{"compound": "HfSnO4", "space_group": "Cmmm", "system": "+1.2% uniaxial strain along [001]", "method": "PBEsol", "remark": "without LO-TO splitting", "ω_max(Γ) [cm^-1]": 758}
{"compound": "zinc-blende HgSe", "space_group": "F-43m", "method": "PBEsol", "remark": "without LO-TO splitting", "ω_max(Γ) [cm^-1]": 126, "experimental value": "highest zone-centre phonon 132 cm⁻¹ (far-infrared reflectivity)"}
{"compound": "ScCuF₂Cl₂", "space_group": "P4mm, tetragonal", "method": "LDA", "remark": "doubtful; without LO-TO splitting", "ω_max(Γ) [cm^-1]": 531}
{"compound": "BaSrTi2O6", "space_group": "Cm", "system": "+4.5% biaxial strain in the (001) plane, other dimensions held", "method": "PBEsol", "remark": "without LO-TO splitting", "ω_max(Γ) [cm^-1]": 668}
{"compound": "SnMgS2", "space_group": "I4mm", "method": "MACE-MPA-0+D3(BJ) (machine-learned potential)", "remark": "without LO-TO splitting", "ω_max(Γ) [cm^-1]": 320}
{"compound": "MoP", "space_group": "P-6m2", "system": "-2.25% biaxial strain in the (0001) plane, other dimensions held", "method": "CHGNet 0.3.0 (machine-learned potential)", "remark": "without LO-TO splitting", "ω_max(Γ) [cm^-1]": 316, "experimental value": "unstrained MoP (P-6m2): highest zone-centre phonon 409 cm⁻¹ (single crystal, Raman at room temperature)"}
{"compound": "α-alane (AlH₃)", "system": "(0001) in-plane biaxial strain of -2.4%, no out-of-plane cell relaxation", "method": "PBEsol", "remark": "without LO-TO splitting", "ω_max(Γ) [cm^-1]": 1942}
{"compound": "Ti2MoRu3Si3", "space_group": "Amm2", "method": "PET-OMAD-S (machine-learned potential)", "remark": "without LO-TO splitting", "ω_max(Γ) [cm^-1]": 461}
{"compound": "half-Heusler BiPdY", "system": "+1% strain applied along the [110] axis", "method": "PBE", "remark": "without LO-TO splitting", "ω_max(Γ) [cm^-1]": 152}
{"compound": "CsCl-type AuCs", "method": "r2SCAN", "remark": "without LO-TO splitting", "ω_max(Γ) [cm^-1]": 58}
{"compound": "Ga₂InSb₂As", "space_group": "Imm2, orthorhombic", "method": "PET-MAD-S 1.6 (machine-learned potential)", "remark": "without LO-TO splitting", "ω_max(Γ) [cm^-1]": 229}
{"compound": "2H-GaAs", "system": "+2.4% strain applied along the [0001] axis", "method": "MACE-MPA-0 (machine-learned potential)", "remark": "without LO-TO splitting", "ω_max(Γ) [cm^-1]": 242, "experimental value": "GaAs (P63mc): highest zone-centre phonon 267 cm⁻¹ (nanostructure, Raman scattering at room temperature)"}